DFT results

| Crystal | Symmetry | Case | Theory | Wave-like tunneling fraction of κL at 300 K from the Boltzmann transport equation with a machine learning potential [%] | Relative weight of the four-phonon channel in the scattering of phonons that carry heat, from MLIP-based Boltzmann transport at 300 K [%] | Thermal-conductivity-weighted median phonon mean free path at 300 K from the BTE with a machine-learning interatomic potential [nm] | Lattice thermal conductivity along the a axis at 300 K from the Boltzmann transport equation with a machine learning interatomic potential [W/m·K] | Lattice thermal conductivity κb at 300 K from BTE calculations with an ML potential [W/m·K] | c-axis lattice thermal conductivity at 300 K from the Boltzmann transport equation with a machine-learned potential [W/m·K] | lab value |
|---|---|---|---|---|---|---|---|---|---|---|
| V2SrO3 | P-3m1 | temperature: 300 | Boltzmann equation in PET-OMat, on a structure that the potential relaxed and DFT didn't | 1.72 | 9.1 | 22.2 | 11.02 | 11.02 | 8.49 | - |
| ZnSr2As2 | Pnma | temperature: 300 | Boltzmann equation in PET-MAD, on a structure that the potential relaxed and DFT didn't | 11.01 | 9.4 | 15.9 | 1.70 | 1.53 | 1.49 | - |
| Ga2InAu3O6 | P63/mcm | temperature: 300, grain: 50 | Boltzmann equation in PET-MAD, on a structure that the potential relaxed and DFT didn't | 2.48 | 9.1 | 96.9 | 11.54 | 11.54 | 20.72 | - |
| LiNaK4P18 | P1 | temperature: 300 | Boltzmann equation in PET-MAD, on a structure that the potential relaxed and DFT didn't | 57.52 | 20.5 | 5.7 | 0.28 | 0.27 | 0.27 | - |
| yttrium phosphate | I41/amd | temperature: 300 | Boltzmann equation in PET-MAD, on a structure that the potential relaxed and DFT didn't | 2.31 | 6.3 | 41.9 | 12.75 | 12.75 | 24.11 | thermal conductivity 12.02 W/(m K) (polycrystal, 98% dense, 293 K, from thermal diffusivity and specific heat) |
| tantalum borate | I41/amd | temperature: 300, grain: 20 | Boltzmann equation in PET-MAD, on a structure that the potential relaxed and DFT didn't | 1.15 | 2.9 | 174.6 | 37.38 | 37.38 | 46.56 | - |
| WZn3N4 | Pmn21 | temperature: 300 | Boltzmann equation in PET-MAD, on a structure that the potential relaxed and DFT didn't | 0.40 | 8.6 | 250.0 | 45.50 | 41.27 | 46.66 | - |
| Hf2Cu3NaO6 | C2/m | temperature: 300 | Boltzmann equation in PET-MAD, on a structure that the potential relaxed and DFT didn't | 3.52 | 15.6 | 68.1 | 5.53 | 3.99 | 9.32 | - |
| LaAlB2O6 | R-3 | temperature: 300 | Boltzmann equation in PET-MAD, on a structure that the potential relaxed and DFT didn't | 17.33 | 9.7 | 3.2 | 3.33 | 3.33 | 2.26 | - |
| titanium nickel tin | F-43m | temperature: 300 | Boltzmann equation in PET-MAD, on a structure that the potential relaxed and DFT didn't | 0.53 | 6.4 | 79.0 | 16.08 | 16.08 | 16.08 | thermal conductivity 9 W/(m K) (half-Heusler, 298 K, total, approximate), thermal conductivity 7 W/(m K) (half-Heusler, 298 K, cast, total) |
| ScSbO4 | Cmmm | temperature: 300 | Boltzmann equation in PET-MAD, on a structure that the potential relaxed and DFT didn't | 0.66 | 4.2 | 61.6 | 19.50 | 30.30 | 50.54 | - |
| GaZnHgCuSe4 | P-421m | temperature: 300 | Boltzmann equation in PET-MAD, on a structure that the potential relaxed and DFT didn't | 13.52 | 21.8 | 8.3 | 1.33 | 1.33 | 0.54 | - |
| zinc orthotitanate | P4122 | temperature: 300 | Boltzmann equation in PET-MAD, on a structure that the potential relaxed and DFT didn't | 16.41 | 8.7 | 51.1 | 4.49 | 4.49 | 5.07 | - |
| Pt2Cu3O5 | P42/m | temperature: 300, grain: 50 | Boltzmann equation in PET-OMat, on a structure that the potential relaxed and DFT didn't | 1.65 | 9.5 | 127.7 | 14.56 | 14.56 | 23.02 | - |
| TiPtSi | F-43m | temperature: 300 | Boltzmann equation in PET-MAD, on a structure that the potential relaxed and DFT didn't | 0.65 | 3.5 | 186.4 | 36.96 | 36.96 | 36.96 | - |
| SnGa5KP6 | P3m1 | temperature: 300 | Boltzmann equation in PET-MAD, on a structure that the potential relaxed and DFT didn't | 0.65 | 10.2 | 71.6 | 20.05 | 20.05 | 4.16 | - |
| HgCuRbSiTe4 | P31 | temperature: 300 | Boltzmann equation in PET-MAD, on a structure that the potential relaxed and DFT didn't | 37.04 | 14.6 | 25.7 | 0.38 | 0.38 | 0.39 | - |
| Ni4Se2ClO6F3 | Pc | temperature: 300 | Boltzmann equation in PET-OMat, on a structure that the potential relaxed and DFT didn't | 20.15 | 6.9 | 21.7 | 1.88 | 2.14 | 2.56 | - |
| BaCu2O2 | I41/amd | temperature: 300 | Boltzmann equation in PET-MAD, on a structure that the potential relaxed and DFT didn't | 12.85 | 16.0 | 8.9 | 2.76 | 2.76 | 1.88 | - |
| Ag2CoIO6 | R3 | temperature: 300 | Boltzmann equation in PET-MAD, on a structure that the potential relaxed and DFT didn't | 13.00 | 9.0 | 3.5 | 2.10 | 2.10 | 0.93 | - |
| NiMg2O3 | Immm | temperature: 300, grain: 20 | Boltzmann equation in PET-OMat, on a structure that the potential relaxed and DFT didn't | 2.03 | 6.3 | 108.3 | 26.73 | 22.54 | 25.67 | - |
| MgIn2Te4 | P-42m | temperature: 300 | Boltzmann equation in PET-MAD, on a structure that the potential relaxed and DFT didn't | 0.86 | 9.8 | 79.1 | 5.00 | 5.00 | 3.36 | - |